ordered Sn0.25Si0.75O2 (Immm) was studied in LDA+U, where its volume equals 8.8 Å³ per atom. LiAuO (Fddd) was studied in PBE+D3(BJ), where its volume equals 12.6 Å³ per atom. wurtzite zinc oxide (P6_3mc) (+4.5% [11-20]/[0001] shear strain) was studied in DFT (LDA) (remark: doubtful), where its mean high-frequency relative permittivity equals 5.302. In experiments on unstrained ZnO (wurtzite, P63mc), the electronic permittivity is 3.73 (300 K, square of refractive index). Pb3HfTi2O9 (P4/mmm) was studied in DFT (r2SCAN), where its computed energy band gap equals 1.98 eV. V3PdCd8 (P4/mmm) was studied in MACE-MPA-0 (machine-learned potential) (remark: not the ground state), where its incompressibility equals 70 GPa. Within DFT (PBEsol), Mg2SnGeO6 (Cm) (-1.5% biaxial strain in the (100) plane) is found to have a volume of 11.7 Å³ per atom. cadmium zirconate (R3c) (uniaxial strain ∥ [1-100]: +3%, transverse dimensions constant) was studied in DFT (PBE), where its computed Eg^dir equals 2.474 eV. MgCdZnO3 (Cm) (ε_biax = +0.5% in the (001) plane) was studied in DFT (r2SCAN) (remark: doubtful), where its orientationally averaged effective hole mass (harmonic average) equals 0.839 m_0. Within HSE06@PBE, theta-alumina (ε_biax = -4.5% in the (001) plane) is found to have a computed Eg^dir of 7.255 eV. Measurements on unstrained Al2O3 (α (sapphire), R-3c) find a band gap of 8.8 eV. Within DFT (PBEsol), InGaS3 (C2/m) (ε_biax = +1% in the (001) plane) is found to have a volume of 21.9 Å³ per atom. Within PET-OMAD-S (machine-learned potential), aluminum (I4/mmm) is found to have an energy relative to fcc of 75.31 meV per atom. Within SevenNet-l3i5 (machine-learned potential), TaW6 (Fmmm) (ε_biax = -1% in the (010) plane) is found to have a volume of 16.3 Å³ per atom. Within DFT (PBE), CdZnO2 (R3m) (-1.5% biaxial strain in the (10-10) plane) is found to have an elastic strain energy of 2.876 meV per atom and an average in-plane stress (tensile positive) of -2.120 GPa. Within SevenNet-l3i5 (machine-learned potential), La2CoO4 (I4/mmm) (ε_biax = +2% in the (001) plane) is found to have a volume of 14.2 Å³ per atom. Experiment gives unstrained La2CoO4 (Cmce) a volume of 13.50 Å³/atom (diffraction). Within MACE-MPA-0 (machine-learned potential), TaWCSi (C2/m) (+2.4% biaxial strain parallel to (001), zero out-of-plane strain) is found to have an elastic strain energy of 25.22 meV per atom and an average in-plane stress (tensile positive) of 12.09 GPa. EuScAl8 (C2/m) was studied in DFT (LDA), where its volume equals 18.9 Å³ per atom.